Calculations on thortveitite-type In2Ge2O7 [C2/m, No. 12] with GGA-PBEsol yield a cell parameter a of 6.658 Å, a unit cell dimension b of 8.869 Å, a cell length c of 4.961 Å, a density of 5.644 g/cm3, a ⟨dNN⟩ of 1.823 Å and an interaxial angle β in the conventional cell of 102.1 degrees. As measured, In2Ge2O7 (C2/m) has a = 6.647, b = 8.773, c = 4.918 Å (300 K, X-ray diffraction, on the paper's own axes). With optB88-vdW, we obtain for Mo3NbS5Se3 [P3m1] a D(E) averaged from about 0.4 eV below to about 0.4 eV above EF of 0.261 states/eV per atom. Calculations on Ta3Nb3Ge2 [R32, No. 155] (under uniaxial strain of -1.5% in the [0001] direction) with GGA-PBEsol yield a cell parameter a of 7.268 Å, a cell length c of 8.719 Å, a density of 12.07 g/cm3, a ⟨dNN⟩ of 2.625 Å, a shortest Nb–neighbor distance in the first coordination shell of 2.552 Å and a longest Nb bond length in the first coordination shell of 3.186 Å. Calculations on Na2PdC2 [P-3m1] (at 10 GPa) with optB88-vdW yield a hole effective mass mh* harmonically averaged over directions of 1.730 m_0. Calculations on A15 V3Ge [Pm-3n, No. 223] with GGA-PBE yield a D(E) averaged from about 0.2 eV below to about 0.2 eV above EF of 1.469 states/eV per atom. With PET-OMAD-S (machine-learned potential), we obtain for Cd2Zn2Se3Te [Pm, No. 6] a Voigt–Reuss–Hill shear modulus of 18.65 GPa and an aggregate Young's modulus Y (VRH) of 49.97 GPa. Calculations on In2GaPAs2 [I-4m2, No. 119] with PET-OMat-S+D3(BJ) (machine-learned potential) yield a V/N of 25.7 Å3/atom. Calculations on Mn3Co [P4/mmm, No. 123] (+2% isotropic strain within the (001) plane) with GGA-PBE (remark: doubtful) yield a V/N of 12.0 Å3/atom. With PBE+U, we obtain for LiMnNi4O8 [I-4m2, No. 119] a cell parameter a of 5.760 Å and a cell length c of 8.589 Å. Calculations on Li2PdO2 [Immm, No. 71] (+2% isotropic strain within the (100) plane) with GGA-PBE (remark: without LO-TO splitting) yield a highest phonon wavenumber at q = 0 (without LO–TO splitting) of 537 cm^-1. Calculations on CaCl2-type CaBr2 [Pnnm] (+0.5% uniaxial strain along [010]) with GLLB-SC yield a calculated Eg of 8.21 eV. Calculations on Br2Cl3F3 [Cm, No. 8] (+2.25% isotropic strain within the (001) plane) with HSE06@PBE yield a calculated minimum direct energy gap of 3.160 eV. Calculations on MgZnO2 [P-4m2] (+0.75% biaxial strain in the (001) plane) with r2SCAN meta-GGA (remark: without LO-TO splitting) yield a highest phonon wavenumber at q = 0 (without LO–TO splitting) of 541 cm^-1. With GW (G0W0@PBE), we obtain for hexagonal K3Sb a calculated minimum direct energy gap of 0.776 eV. Measurements on K3Sb (P63/mmc) find a band gap of 1.1 eV (hexagonal, Na3As type, n-type). Calculations on PbSrF4 [R-3m, No. 166] with GGA-PBEsol (remark: doubtful) yield a cell length c of 20.17 Å and a mean distance between the lead site and the 8 closest atoms of 2.541 Å. With HSE06@PBE, we obtain for LaLuO3 [P3m1, No. 156] (+6.75% shear deformation between [0001] and [1-100]) a calculated minimum direct energy gap of 6.000 eV. Measurements on LaLuO3 (Pnma) find an optical gap of 5.6 eV (at an unstated temperature, on a single crystal). With AM05, we obtain for CaMgAsBr [Pmm2] an electron effective mass of 0.21 m_0. With r2SCAN meta-GGA, we obtain for W3Mo5N8 [C2/m] (-2% uniaxial strain along [001]) a cell length c of 9.675 Å. With GGA-PBE, we obtain for Ga3AlAs4 [R3m, No. 160] a V/N of 24.1 Å3/atom. With HSE06@PBE, we obtain for Sn6SiO8 [P63mc] a calculated minimum direct energy gap of 2.611 eV. Calculations on W4S5Se3 [Pm, No. 6] (+0.5% isotropic strain within the (001) plane) with PET-OMAD-S+D3(BJ) (machine-learned potential) yield a V/N of 17.5 Å3/atom. With GFN1-xTB (tight binding), we obtain for TaMo3S8 [P-6m2, No. 187] a bulk modulus of 55 GPa. With AM05, we obtain for LiKBr2 [P4/mmm, No. 123] (remark: doubtful: it includes the strain energy of another functional's geometry) a formation enthalpy of -1.63 eV per atom. With GGA-PBEsol, we obtain for PtIrSi [F-43m, No. 216] (fixed PtNiSi cell) a D(E) averaged from about 0.2 eV below to about 0.2 eV above EF of 0.688 states/eV per atom and an average vF of 3.848 10⁵ m/s. Calculations on YSc2In2N5 [R3m] (+0.8% biaxial strain in the (0001) plane) with DFT-LDA yield an out-of-plane strain normal to (0001) of -0.453 %. With GGA-PBEsol, we obtain for YScO3 [P6_3/mmc, No. 194] (under uniaxial strain of +1.6% in the [1-100] direction) a V/N of 13.4 Å3/atom. With GGA-PBEsol, we obtain for Ag2InSn [P4/mmm] a cell parameter a of 4.383 Å, a cell length c of 4.239 Å, a density of 9.162 g/cm3, a ⟨dNN⟩ of 3.049 Å, a shortest Ag–neighbor distance in the first coordination shell of 3.049 Å and a longest Ag bond length in the first coordination shell of 3.099 Å. Calculations on MnP-type PdGe (+2% isotropic strain within the (010) plane) with optB88-vdW yield a calculated Eg of 0.00 eV. With PET-OMat-S+D3(BJ) (machine-learned potential), we obtain for rutile-type ZrO2 (+1.2% isotropic strain within the (100) plane) an energy relative to the unstrained structure of 3.054 meV atom⁻¹ and a direction-averaged in-plane stress σip (positive for tension) of 3.210 GPa. With rev-vdW-DF2, we obtain for Ge8SSe7 [Pm, No. 6] an electron effective mass of 0.23 m_0. Calculations on In2Ga2PSb3 [Amm2, No. 38] (+2.4% isotropic strain within the (001) plane) with GGA-PBEsol yield a cell parameter a of 4.461 Å, a unit cell dimension b of 8.875 Å, a cell length c of 12.04 Å, a density of 5.332 g/cm3, a ⟨dNN⟩ of 2.604 Å and a shortest In–neighbor distance in the first coordination shell of 2.658 Å. With DFT-LDA, we obtain for a free-standing 2D crystal of VTe2 a WF of 4.80 eV.